Calculated properties

At the DFT-HSE06 level, InAl₅As₆ (space group P-31m, no. 162) (-2% uniaxial deformation along [1-100]) shows a near-Fermi-level density of states (DOS, window half-width ≈ 0.4 eV) of 0.233 states/eV per atom, an energy relative to the unstrained structure of 2.471 meV per atom and an applied uniaxial stress (σ > 0 for tension) of -2.091 GPa.

According to OFR2, SiSe2 (space group P41212) has a near-Fermi-level density of states (DOS, window half-width ≈ 0.4 eV) of 0.195 states/eV per atom.

At the BEEF-vdW level, GaRu₂Hf (space group Immm, no. 71) shows a near-Fermi-level density of states (DOS, window half-width ≈ 0.4 eV) of 0.894 states/eV per atom.

According to DFT-r2SCAN, GaNbZr (space group I4/mmm, no. 139) has a near-Fermi-level density of states (DOS, window half-width ≈ 0.4 eV) of 0.743 states/eV per atom.

According to r2SCAN+D3(BJ)-ATM, Ca2La4In2SO (space group I4/mmm) has a near-Fermi-level density of states (DOS, window half-width ≈ 0.4 eV) of 0.556 states/eV per atom.

According to DFT-HSE06, SnPbGe2CSi3 (space group Pm) (remark: doubtful) has a near-Fermi-level density of states (DOS, window half-width ≈ 0.4 eV) of 0.212 states/eV per atom.

At the DFT-HSE06 level, Cu₃Ni₂Zr (space group Cmmm, no. 65) shows a near-Fermi-level density of states (DOS, window half-width ≈ 0.4 eV) of 0.427 states/eV per atom.

At the r2SCAN+D4 level, Sr2Mg2Ag4Al3In (space group Cm) shows a near-Fermi-level density of states (DOS, window half-width ≈ 0.4 eV) of 0.372 states/eV per atom and a mixing enthalpy with respect to P-3m1 SrMgAg₂In₂ and P-3m1 SrMgAg₂Al₂ of 2.939 meV per atom.

At the TM level, Ti2CoRuPt2Al2 (space group C222) shows a near-Fermi-level density of states (DOS, window half-width ≈ 0.4 eV) of 0.485 states/eV per atom, a spin polarisation in the vicinity of the Fermi level of 6.25 % and a maximum spin magnetic moment on a single atom of 1.286 μ_B.

According to AM05, Nb6C3N2 (space group C2/m) has a near-Fermi-level density of states (DOS, window half-width ≈ 0.4 eV) of 0.399 states/eV per atom.

At the DFT-HSE06 level, SnInAg₁₀ (space group C2/m, no. 12) (ε_biax = +3% in the (001) plane, all other strains zero) shows a near-Fermi-level density of states (DOS, window half-width ≈ 0.4 eV) of 0.238 states/eV per atom, an energy relative to the unstrained structure of 16.20 meV per atom and a mean biaxial stress (tension positive) of 4.314 GPa.

According to DFT-HSE06, rutile ruthenium oxide has a near-Fermi-level density of states (DOS, window half-width ≈ 0.4 eV) of 0.226 states/eV per atom.

According to optB88-vdW, In₃Ag₃TeSe₅ (space group Cm, no. 8) has a near-Fermi-level density of states (DOS, window half-width ≈ 0.4 eV) of 0.362 states/eV per atom.

At the DFT-r2SCAN level, PbSnGe₂ (space group P3m1, no. 156) shows a near-Fermi-level density of states (DOS, window half-width ≈ 0.4 eV) of 0.099 states/eV per atom.

According to DFT (LDA), SnNbBa₂O₆ (space group Fm-3m, no. 225) has a near-Fermi-level density of states (DOS, window half-width ≈ 0.4 eV) of 0.299 states/eV per atom.

At the DFT (LDA) level, MnSb₂ (manganese diantimonide) (space group I4/mcm, no. 140) shows a near-Fermi-level density of states (DOS, window half-width ≈ 0.4 eV) of 0.669 states/eV per atom, a spin polarisation in the vicinity of the Fermi level of -7.00 % and a maximum spin magnetic moment on a single atom of 3.038 μ_B. When MnSb2 (Pnnm) is measured, the ordered moment is 2.7 μB (for Mn, 4 K, powder neutron diffraction).

At the DFT-r2SCAN level, PdCoSr₂N (space group P4/mmm, no. 123) shows a near-Fermi-level density of states (DOS, window half-width ≈ 0.4 eV) of 0.415 states/eV per atom.

At the DFT-HSE06 level, Ag3Tl3Te5Se (space group Cm) shows a near-Fermi-level density of states (DOS, window half-width ≈ 0.4 eV) of 0.509 states/eV per atom.

At the DFT (LDA) level, ReNb₂ZrS₈ (space group P3m1, no. 156) (ε_biax = +1.6% in the (0001) plane) shows a near-Fermi-level density of states (DOS, window half-width ≈ 0.4 eV) of 0.620 states/eV per atom and a maximum spin magnetic moment on a single atom of 0.000 μ_B.

According to DFT-PBEsol, MgZn2Ge3As6 (space group C2) has a near-Fermi-level density of states (DOS, window half-width ≈ 0.4 eV) of 0.130 states/eV per atom.

At the DFT-HSE06 level, HfZrTiN3 (space group P-6m2) shows a near-Fermi-level density of states (DOS, window half-width ≈ 0.4 eV) of 0.212 states/eV per atom.

According to AM05, Ti3Co6NiPt2 (space group C2/m) has a near-Fermi-level density of states (DOS, window half-width ≈ 0.4 eV) of 0.953 states/eV per atom, a spin polarisation in the vicinity of the Fermi level of -58.80 % and a maximum spin magnetic moment on a single atom of 1.093 μ_B.

According to DFT (LDA), Y4HfZrZn6 (space group C2/m) has a near-Fermi-level density of states (DOS, window half-width ≈ 0.4 eV) of 0.930 states/eV per atom.

According to rev-vdW-DF2, MgZn2-type KNa₂ has a near-Fermi-level density of states (DOS, window half-width ≈ 0.4 eV) of 0.559 states/eV per atom.